{"formula": "rhombohedral Cs2O12Te3Zr", "sg": "R-3m, No. 166", "xc": "DFT-HSE06", "calculated least direct gap [eV]": 3.99}
{"formula": "rhombohedral calcium arsenate (Ca3(AsO4)2)", "sg": "R-3c, No. 167", "xc": "DFT-HSE06", "calculated least direct gap [eV]": 4.77}
{"formula": "Cu2MgHfO4", "sg": "P2/m", "xc": "DFT-HSE06", "calculated least direct gap [eV]": 3.40, "calculated band gap with spin-orbit coupling [eV]": 3.39}
{"formula": "trigonal O22Ta7Y3", "sg": "P321, No. 150", "xc": "DFT-HSE06", "calculated least direct gap [eV]": 4.47, "density [g/cm³]": 7.49, "energy above competing phases [meV/atom]": 14}
{"formula": "tetragonal O6Te2Zr", "sg": "P41212, No. 92", "xc": "DFT-HSE06", "calculated least direct gap [eV]": 4.66}
{"formula": "orthorhombic LiMgO16Sn2Ta3W", "sg": "Cmm2, No. 35", "xc": "DFT-HSE06", "calculated least direct gap [eV]": 4.12}
{"formula": "monoclinic Hg2MgTe3", "sg": "Cc, No. 9", "xc": "DFT-HSE06", "calculated least direct gap [eV]": 1.05}
{"formula": "alpha-lanthanum metaborate", "xc": "DFT-HSE06", "calculated least direct gap [eV]": 7.40}
{"formula": "orthorhombic barium orthosilicate", "sg": "Pnma, No. 62", "xc": "DFT-HSE06", "calculated least direct gap [eV]": 6.42, "calculated band gap with spin-orbit coupling [eV]": 6.42}
{"formula": "Bi5Ir3Mo12O48", "sg": "R3", "xc": "DFT-HSE06", "calculated least direct gap [eV]": 3.09}
{"formula": "monoclinic magnesium pyroarsenate (Mg2As2O7)", "sg": "P21/c, No. 14", "xc": "DFT-r2SCAN", "calculated least direct gap [eV]": 4.31}
{"formula": "GaSiSe", "sg": "P63mc", "xc": "DFT-HSE06", "calculated least direct gap [eV]": 1.57}
{"formula": "monoclinic K2O3Sn2", "sg": "C2/m, No. 12", "xc": "DFT-HSE06", "calculated least direct gap [eV]": 1.99, "calculated band gap with spin-orbit coupling [eV]": 1.79}
{"formula": "monoclinic HfLu2S6Sn", "sg": "Pm, No. 6", "xc": "r²SCAN+rVV10", "calculated least direct gap [eV]": 0.64}
{"formula": "monoclinic Al2Te5", "sg": "C2/m, No. 12", "xc": "r²SCAN+rVV10", "calculated least direct gap [eV]": 1.57}
{"formula": "GdO2", "sg": "C2/m", "xc": "DFT-HSE06", "calculated least direct gap [eV]": 5.78}
{"formula": "triclinic Cd3CuInS5", "sg": "P1, No. 1", "xc": "DFT-HSE06", "calculated least direct gap [eV]": 1.43, "calculated band gap with spin-orbit coupling [eV]": 1.43}
{"formula": "orthorhombic magnesium selenide (MgSe)", "sg": "Cmcm, No. 63", "experiment": "MgSe (zinc blende, F-43m): band gap 4.05 eV (300 K)", "xc": "DFT-HSE06", "calculated least direct gap [eV]": 2.66}
{"formula": "monoclinic Al18Ga4Mg2Na2NiO41Ti2", "sg": "Cm, No. 8", "xc": "DFT-HSE06", "calculated least direct gap [eV]": 2.99}
{"formula": "tetragonal O7W2", "sg": "I-4, No. 82", "xc": "DFT-HSE06", "calculated least direct gap [eV]": 3.51}
{"formula": "monoclinic GaH2O4Tl", "sg": "P21/m, No. 11", "xc": "HSE06+D3", "calculated least direct gap [eV]": 2.68, "calculated band gap with spin-orbit coupling [eV]": 2.67, "density [g/cm³]": 7.33, "energy above competing phases [meV/atom]": 40}
{"formula": "Pb2ZrTiO8", "sg": "P2/c", "xc": "DFT-HSE06", "calculated least direct gap [eV]": 3.37}
{"formula": "Sm2Ti2O7", "sg": "Fd-3m", "experiment": "band gap 3.5 eV", "xc": "DFT-HSE06", "remark": "4f levels left out", "calculated least direct gap [eV]": 4.49}
{"formula": "monoclinic AlGaO3", "sg": "P2/c, No. 13", "experiment": "AlGaO3 (alloy, R-3c): band gap 6.45 eV (film, XPS energy-loss onset)", "xc": "DFT-HSE06", "calculated least direct gap [eV]": 6.10, "density [g/cm³]": 5.31, "energy above competing phases [meV/atom]": 26}